Task: estimate the SevenNet-0+D3(BJ) (machine-learned potential) result for C₁₈H₈N₄O₂ [C2/m, monoclinic].
Answer: volume per atom 9.4 Å³ per atom
When it is measured, the volume is 10.04 Å³/atom (296 K, diffraction).